{"formula": "Sr3Ti2ZrO9", "sg": "P4/mmm, No. 123", "case": "2 GPa", "xc": "rigid-ion Morse (force field)", "V/N [Å3/atom]": 12.8}
{"formula": "LiFe6Ge4", "sg": "R-3m, No. 166", "case": "biaxially strained by +1.5% in the (0001) plane", "xc": "PBEsol", "maximum site-projected spin moment [μ_B]": 1.692, "average in-plane stress (tensile positive) [GPa]": 4.749}
{"formula": "Mn6Zn2CSe", "sg": "P4/mmm, No. 123", "xc": "PBEsol", "unit cell dimension a [Å]": 4.125, "cell parameter along the c axis [Å]": 7.963, "mass per unit volume [g/cc]": 6.756, "mean NN distance [Å]": 2.136}
{"formula": "Si2CGe", "sg": "Pmn21", "xc": "PBEsol", "largest C–ligand distance in the first coordination shell [Å]": 1.980}
{"formula": "Li3In2", "sg": "R-3m", "xc": "r²SCAN", "remark": "doubtful", "mean NN distance [Å]": 2.832}
{"formula": "VPtTe4", "sg": "P2/m, No. 10", "xc": "LAK", "near-Fermi-level density of states (DOS, window half-width ≈ 0.2 eV) [states/eV per atom]": 0.392, "spin polarization near the Fermi level [%]": 16.95, "maximum site-projected spin moment [μ_B]": 1.868}
{"formula": "cubic HfO2", "sg": "Fm-3m", "xc": "LDA", "calculated min. direct gap [eV]": 3.623, "experiment": "HfO2 (phase not stated): smallest direct gap 5.9 eV"}
{"formula": "marcasite-type FeSe2", "sg": "Pnnm, No. 58", "xc": "PBEsol", "unit cell dimension a [Å]": 4.726, "unit-cell edge length b [Å]": 5.694, "cell parameter along the c axis [Å]": 3.549, "mass per unit volume [g/cc]": 7.435, "mean NN distance [Å]": 2.330, "experiment": "a = 4.783, b = 5.777, c = 3.579 Å (50 K, diffraction, on the paper's own axes), density 7.134 g/cm³ (300 K)"}
{"formula": "CaPd2P2", "sg": "I4/mmm, No. 139", "xc": "optB88-vdW", "lowest zone-center optical phonon frequency (negative if imaginary) [cm⁻¹]": 68.65}
{"formula": "GeSi14C", "sg": "P3m1, No. 156", "case": "+0.8% uniaxial deformation along [11-20]", "xc": "r²SCAN", "near-Fermi-level density of states (DOS, window half-width ≈ 0.4 eV) [states/eV per atom]": 0.057}
{"formula": "HfZrO4", "sg": "Pc", "xc": "LDA", "unit cell dimension a [Å]": 5.065, "unit-cell edge length b [Å]": 5.159, "cell parameter along the c axis [Å]": 5.220, "mass per unit volume [g/cc]": 8.239, "mean NN distance [Å]": 2.062, "conventional-cell β [deg]": 99.51}
{"formula": "Cd3SSeTe", "sg": "Cm, No. 8", "xc": "Stillinger-Weber (force field)", "bulk modulus [GPa]": 50}